GeSiO<sub>4</sub> [P2/c] was studied in B1WC, where its calculated minimum direct band gap equals 5.131 eV.
Within r2SCAN0, YSc<sub>2</sub>GaN<sub>4</sub> [Pm] is found to have a calculated minimum direct band gap of 3.777 eV.
Fr3ScF6 [I4/m] (on the lattice of Fr3LuF6) was studied in HSE12s, where its calculated minimum direct band gap equals 8.121 eV.
Cs<sub>2</sub>GeCl<sub>5</sub>Br [I4mm] was studied in SCAN, where its calculated minimum direct band gap equals 2.073 eV.
LiLa<sub>2</sub>TaS<sub>4</sub>O<sub>2</sub> [P1] was studied in vdW-DF2, where its calculated minimum direct band gap equals 1.737 eV.
Within r2SCAN+D3(BJ)+SOC, Cu<sub>2</sub>InAlS<sub>3</sub>Se [P1] is found to have a calculated minimum direct band gap of 1.093 eV.
zincblende boron phosphide [F-43m] (+3% [110]/[001] shear strain) was studied in HSE06, where its calculated minimum direct band gap equals 3.934 eV, its elastic strain energy equals 6.478 meV/atom and its shearing stress equals 5.974 GPa. Experimentally, BP (F-43m) has a smallest direct gap of 4.25 eV (film, photo- and electroreflectance).
Within PBEsol, FrInTe2 [P63/mmc] (on the lattice of FrLuTe2) is found to have a calculated minimum direct band gap of 0.584 eV.
GaAl2PAs2 [I-4m2] (+3.6% biaxial strain in the (001) plane) was studied in r2SCAN, where its calculated minimum direct band gap equals 1.349 eV.
Within HSE06, Rb3Ag2AuCl6 [C2/m] is found to have a calculated minimum direct band gap of 4.867 eV, a polycrystalline shear modulus in the Voigt-Reuss-Hill approximation of 1.46 GPa, a VRH-averaged elastic modulus E of 4.15 GPa, a Voigt-Reuss-Hill Poisson ratio ν<sub>VRH</sub> of 0.419, a v<sub>L</sub> (polycrystal) of 1.944 km s⁻¹ and a shear sound speed (polycrystalline) of 0.725 km s⁻¹.
MgHfIrTl [F-43m] (lattice parameters set to MgHfIrAl values) was studied in HSE06, where its calculated minimum direct band gap equals 1.876 eV.
Within HSE06, Sr3Y2Ag2O5Se2 [I4/mmm] is found to have a calculated minimum direct band gap of 2.126 eV.
Within DD-r2SCANH+SOC, Hf<sub>2</sub>SnS<sub>2</sub>Se<sub>4</sub> [P3m1] (uniaxially strained by -2% along [11-20]) is found to have a calculated minimum direct band gap of 1.963 eV.
Within DD-RSH-CAM, BCl$_{2}$KO$_{3}$Zn$_{2}$ [R32, #155] is found to have a calculated minimum direct band gap of 8.716 eV.
GeBi4Te7 [P-3m1] (-0.8% uniaxial strain along [11-20]) was studied in HSE06, where its calculated minimum direct band gap equals 0.965 eV. As measured, unstrained GeBi4Te7 (P-3m1) has a band gap of 0.22 eV (0 K, intrinsic conductivity against temperature).
HfTi<sub>2</sub>SiO<sub>8</sub> [Cmm2] was studied in LDA, where its calculated minimum direct band gap equals 1.637 eV.
Within DSH, barium zirconium selenide [Cmmm] is found to have a calculated minimum direct band gap of 1.047 eV.
SrCd<sub>2</sub>O<sub>3</sub> [Immm] was studied in HSE06, where its calculated minimum direct band gap equals 1.973 eV.
hafnium silicate [I4<sub>1</sub>/amd] (uniaxially strained by +0.5% along [001]) was studied in r2SCAN+rVV10, where its calculated minimum direct band gap equals 6.408 eV.
YAuS2 [P2/m] was studied in HSE06, where its calculated minimum direct band gap equals 1.859 eV.
Within HSE06, Ca<sub>2</sub>ZrSnN<sub>4</sub> [P2/m] is found to have a calculated minimum direct band gap of 2.253 eV.
LiGeAs [R-3m] was studied in HSE06, where its calculated minimum direct band gap equals 0.174 eV.
ZrTiS<sub>4</sub> [P-3m1] ((0001) in-plane biaxial strain of -2.25%, no out-of-plane cell relaxation) was studied in PBEsol0, where its calculated minimum direct band gap equals 1.883 eV.
Mg<sub>3</sub>Zn<sub>2</sub>Te<sub>5</sub> [I-4m2] (uniaxially strained by +0.75% along [001]) was studied in HSE06, where its calculated minimum direct band gap equals 2.622 eV.
Within HSE06, NiPtAg2O4 [P2/m] (+3% uniaxial strain along [010], other dimensions held) is found to have a calculated minimum direct band gap of 2.055 eV, an elastic strain energy of 10.03 meV/atom and an applied uniaxial stress (σ > 0 for tension) of 8.172 GPa.
Within evGW0@r2SCAN, Zr<sub>3</sub>SeS<sub>5</sub> [R3] is found to have a calculated minimum direct band gap of 2.332 eV.
Within HSE06, rutile SnO2 [P42/mnm] (+1.5% shear strain between [100] and [001]) is found to have a calculated minimum direct band gap of 2.794 eV. As measured, unstrained SnO2 (rutile, P42/mnm) has a band gap of 3.59 eV.
MgGaAlO<sub>4</sub> [Imma] (lattice parameters set to MgInAlO<sub>4</sub> values) was studied in PBEsol, where its calculated minimum direct band gap equals 3.026 eV.
LiScAuAl [F-43m] was studied in r2SCAN, where its calculated minimum direct band gap equals 1.267 eV.
Within HSE06, Li<sub>4</sub>AgCl<sub>5</sub> [R-3m] is found to have a calculated minimum direct band gap of 4.913 eV, a hole effective mass (harmonic mean over directions) of 2.345 m0, a polycrystalline shear modulus in the Voigt-Reuss-Hill approximation of 15.78 GPa, a VRH-averaged elastic modulus E of 41.00 GPa, an elastic stiffness c11 of 55.55 GPa and an elastic stiffness c12 of 21.79 GPa.
Within HSE06, Mg<sub>4</sub>SSe<sub>3</sub> [Pm-3m] (uniaxially strained by +0.8% along [110]) is found to have a calculated minimum direct band gap of 2.735 eV.
Cs<sub>2</sub>Bi<sub>2</sub>O<sub>5</sub> [P1] (uniaxially strained by -1.5% along [100]) was studied in evGW0@r2SCAN, where its calculated minimum direct band gap equals 3.292 eV.